Calculated properties

[PET-OMat-S (machine-learned potential)] Pd2CoRuSi8 (space group #166): second-order elastic constant C44 = 45.52 GPa, highest Gamma-point phonon wavenumber of the calculated cell = 357.0 1/cm
[GGA-PBEsol] Zr2CN (space group #166): D(E) averaged from about 0.4 eV below to about 0.4 eV above EF = 0.250 states/eV per atom
[revPBE] ordered Hf0.5Ti0.5Si2 (space group #38), V_Si× (site 3 of 4), periodic cell with 30 atoms: D(E) averaged from about 0.4 eV below to about 0.4 eV above EF = 0.299 states/eV per atom
[GGA-PBE] Fe6AsP2 (space group #174): E_form = -0.35 eV atom⁻¹
[GGA-PBEsol] PtCoSi4 (space group #166) (remark: doubtful: it includes the strain energy of another functional's geometry): E_form = -0.55 eV atom⁻¹
[PET-OMat-S (machine-learned potential)] In (space group #139), Pb_In, 1 of 27 replaced (remark: doubtful: it relaxed to a cell whose proportions differ from the given one's by over 8%): energy of substitution = 0.06 eV
[r2SCAN meta-GGA] ordered AlP0.25As0.75 (space group #25), P_Al× (next to 4 As), 32 atoms per supercell, pure elements as reference (remark: doubtful: it includes the strain energy of another functional's geometry): ΔEf = 3.16 eV
[DFT-LDA] 3C-SiC (space group #216), (110) surface, 18.6 Å slab, dangling bonds saturated with H: computed band gap = 1.55 eV [experiment: bulk SiC (3C, F-43m): band gap 2.36 eV (298 K)]
[GGA-PBE] AlBSb2 (space group #160), B_Al×, 28 atoms per supercell, pure elements as reference (remark: doubtful: it includes the strain energy of another functional's geometry): ΔEf = 0.78 eV
[EAM (force field)] ordered W0.5Mo0.5 (space group #123): V/N = 15.8 Å³ per atom
[PET-OMat-S (machine-learned potential)] C14 ZrAl2 (space group P63/mmc), neutral Al vacancy (site 2 of 2), 36-atom cell, Al-rich: ΔEf = 1.77 eV
[r²SCAN+rVV10] ordered SnSe0.5Te0.5 (space group #12), two-dimensional (2D) nanosheet, 2 monolayers: ionization potential (IP) = 4.37 eV
[PBE+D3] hcp Cd: D(E) averaged from about 0.4 eV below to about 0.4 eV above EF = 0.247 states/eV per atom
[GGA-PBE] GaSc2N3 (space group #71), (010) surface, film thickness 6.7 Å: conduction band minimum below the vacuum level = 3.10 eV
[DFT-LDA] VPBr (space group #186), two-dimensional (2D) nanosheet, layer number N = 1: magnetic moment = 0.02 Bohr magnetons per atom
[GGA-PBEsol] In2Cu (space group #12), (010) surface, film thickness 6.9 Å: computed band gap = 0.00 eV
[HSE06@PBE] Cd3HgS2Se2 (space group Cm): computed band gap = 1.08 eV
[PET-OMAD-S (machine-learned potential)] PtPdGe (space group #1), In_Ge (site 1 of 3), 1 of 9 replaced: energy of substitution = 0.40 eV
[PET-OMat-S (machine-learned potential)] FeThB4 (space group #65): G_Hill = 163.9 GPa, polycrystalline Young's modulus (Hill) = 393.2 GPa, highest Gamma-point phonon wavenumber of the calculated cell = 953.4 1/cm, νH = 0.200, longitudinal acoustic velocity (polycrystalline average) = 7.040 km s⁻¹, transverse elastic wave velocity in the polycrystal = 4.312 km s⁻¹
[GGA-PBE] FeB-type HfSi: D(E) averaged from about 0.2 eV below to about 0.2 eV above EF = 0.222 states/eV per atom
[rVV10] r-BN (space group #160): V/N = 9.1 Å³ per atom [experiment: BN (F-43m): volume 5.91 Å³/atom (diffraction)]
[r2SCAN meta-GGA] Sc3Li2NaN3Cl3 (space group #8): computed min. direct gap = 3.934 eV
[PET-OMat-S (machine-learned potential)] Pt5NiFe2 (space group #139): E_form = -0.21 eV atom⁻¹
[GGA-PBEsol] ordered Ta0.5Nb0.5As (space group #44): V/N = 17.1 Å³ per atom